First-principles data

crystal; space group; case; experiment; theory; remark; result
WN2; R-3m; -; -; r2SCAN; -; "elastic constant C13 294.5 GPa; elastic constant C33 456.8 GPa; elastic constant C44 159.3 GPa; Poisson's ratio (Hill average) 0.410; longitudinal speed of sound in a polycrystal 5.968 km/s; transverse speed of sound in a polycrystal 2.334 km/s"
Al2RhFe; P4/mmm; on the lattice of FeCoAl2; -; HSE06; -; magnetic moment 0.04 μB/atom
AuCoTi2; P4/mmm; -; -; v2-sregTM; -; "density of states within about 0.2 eV of the Fermi level 1.139 states/eV per atom; mean Fermi velocity 2.750 10⁵ m/s; spin polarisation near the Fermi level 25.10 %; largest spin moment on one atom 1.164 μB"
MoW2NbTe8; P3m1; -; -; r2SCAN+rVV10; -; "density of states within about 0.4 eV of the Fermi level 0.300 states/eV per atom; shear modulus (Hill average) 28.51 GPa; Young's modulus (Hill average) 68.83 GPa; elastic constant C11 123.6 GPa; elastic constant C12 32.41 GPa; elastic constant C13 12.00 GPa"
InAgS2; Ama2; -; InAgS2 (R-3m): volume = 19.76 Å³/atom (diffraction); PBEsol; -; volume 24.0 Å³/atom
Li8Mg; I4/mmm; -; -; PET-OMAD-S (machine-learned potential); doubtful: it relaxed to a cell whose proportions differ from the given one's by over 8%; "elastic constant C44 14.20 GPa; Poisson's ratio (Hill average) 0.279; longitudinal speed of sound in a polycrystal 6.115 km/s; transverse speed of sound in a polycrystal 3.384 km/s; elastic Debye temperature 412.7 K"
CS2; P4_2/mnm; at 0.5 GPa; -; PBEsol+D3(BJ); doubtful; hole mass (harmonic mean over directions) 0.803 m_e
GaBN2; P-6m2; at 1 GPa; -; DSH; -; calculated band gap 3.60 eV
ZnSnPb5Se7; R3m; -; -; MACE-MPA-0 (machine-learned potential); -; volume 28.4 Å³/atom
Mg3CaGe8O20; Pm; -; -; PBEsol; -; median energy of the optical transitions 9.884 eV
Ni2RhW; I4/mmm; -; -; r2SCAN; -; calculated band gap 0.00 eV
rock-salt YN; Fm-3m; -; volume = 14.50 Å³/atom (diffraction); PBEsol; -; volume 14.3 Å³/atom